DFT results

At the r2SCAN, from the optical spectrum level, BaIrGa6 (P4/mmm, no. 123) shows a plasma frequency of the conduction electrons of 4.85 eV.
At the r2SCAN, from the optical spectrum level, YNiIr2Si2 (Imma, no. 74) shows a plasma frequency of the conduction electrons of 2.92 eV.
According to r2SCAN, from the optical spectrum, β-Ta2H (C222) has a plasma frequency of the conduction electrons of 5.95 eV.
According to r2SCAN, from the optical spectrum, SrIr3Ga2 (P6/mmm, no. 191) has a plasma frequency of the conduction electrons of 5.65 eV.
According to r2SCAN, from the optical spectrum, Mg4Pt2GaGe (P-6m2, no. 187) has a plasma frequency of the conduction electrons of 4.75 eV.
According to r2SCAN, from the optical spectrum, scandium digermanide (ScGe2) (Cmmm, no. 65) has a plasma frequency of the conduction electrons of 4.05 eV.
According to r2SCAN+rVV10, from the optical spectrum, Sc2SnO2 (I4/mmm, no. 139) has a plasma frequency of the conduction electrons of 5.43 eV.
At the r2SCAN+rVV10, from the optical spectrum level, Ba6Bi3O2 (I4/mmm, no. 139) shows a plasma frequency of the conduction electrons of 1.61 eV.
According to r2SCAN, from the optical spectrum, Ca2Ga3Ge (Pmm2, no. 25) has a plasma frequency of the conduction electrons of 3.51 eV.
At the r2SCAN, from the optical spectrum level, D019 WIr3 shows a plasma frequency of the conduction electrons of 5.07 eV.
According to r2SCAN, from the optical spectrum, Mn2CoAl (Fm-3m) has a plasma frequency of the conduction electrons of 5.67 eV.
At the r2SCAN, from the optical spectrum level, Fe6CoSi (P4/mmm) shows a plasma frequency of the conduction electrons of 5.18 eV.
At the r2SCAN, from the optical spectrum level, L10 MnIr (P4/mmm, no. 123) shows a plasma frequency of the conduction electrons of 5.15 eV.
According to r2SCAN, from the optical spectrum, 1T-tantalum(IV) telluride (P-3m1, no. 164) has a plasma frequency of the conduction electrons of 4.20 eV. In experiments on TaTe2 (C2/m), the plasma energy is 2.83 eV (in the basal plane, 300 K, ab-plane reflectance).
According to r2SCAN, from the optical spectrum, Ca4Au5Ge3 (P-6m2, no. 187) has a plasma frequency of the conduction electrons of 4.18 eV.
According to r2SCAN+rVV10, from the optical spectrum, NaCd2 (P6/mmm, no. 191) has a plasma frequency of the conduction electrons of 7.09 eV.
According to r2SCAN, from the optical spectrum, Co5Al4Si (P4/mmm) has a plasma frequency of the conduction electrons of 4.21 eV.
According to r2SCAN, from the optical spectrum, Ti7TaC8 (Fm-3m, no. 225) has a plasma frequency of the conduction electrons of 4.50 eV.
At the r2SCAN, from the optical spectrum level, KSbO3-type La3Ir3O11 shows a plasma frequency of the conduction electrons of 0.61 eV.
According to PBEsol, from the optical spectrum, MnP-type nickel monosilicide (wavelength: 555, thickness: 10) has a plasma frequency of the conduction electrons of 5.34 eV. When it is measured, the plasma energy is 3.8 eV (Drude fit to optical constants).
At the r2SCAN, from the optical spectrum level, Ir3Pt (R-3m, no. 166) shows a plasma frequency of the conduction electrons of 7.95 eV.
At the r2SCAN, from the optical spectrum level, Sr3Al2Ge2 (Immm, no. 71) shows a plasma frequency of the conduction electrons of 2.32 eV.
At the r2SCAN+D4, from the optical spectrum level, 1T-TiTe2 (P-3m1) shows a plasma frequency of the conduction electrons of 2.62 eV.
At the r2SCAN+rVV10, from the optical spectrum level, Y4S5 (I4/m) shows a plasma frequency of the conduction electrons of 4.07 eV.
At the r2SCAN, from the optical spectrum level, PaSc2Fe (Pnma, no. 62) shows a plasma frequency of the conduction electrons of 1.92 eV.
At the r2SCAN, from the optical spectrum level, Sc5S6 (C2/m, no. 12) shows a plasma frequency of the conduction electrons of 4.22 eV.
According to r2SCAN, from the optical spectrum, BaAu2Sn2 (P4/nmm, no. 129) has a plasma frequency of the conduction electrons of 4.97 eV.
According to r2SCAN, from the optical spectrum, Th2AlH4 (I4/mcm) has a plasma frequency of the conduction electrons of 3.37 eV.
At the r2SCAN, from the optical spectrum level, Ta4Al3 (P6/mmm) shows a plasma frequency of the conduction electrons of 4.22 eV.
At the r2SCAN, from the optical spectrum level, Hf2GaC (P6_3/mmc, no. 194) shows a plasma frequency of the conduction electrons of 4.29 eV.
According to r2SCAN+D4, from the optical spectrum, TiSBr (Pmmn, no. 59) has a plasma frequency of the conduction electrons of 1.53 eV.
At the r2SCAN, from the optical spectrum level, Sb4PSe7 (P-3m1, no. 164) (wavelength: 550, thickness: 10) shows a plasma frequency of the conduction electrons of 2.23 eV.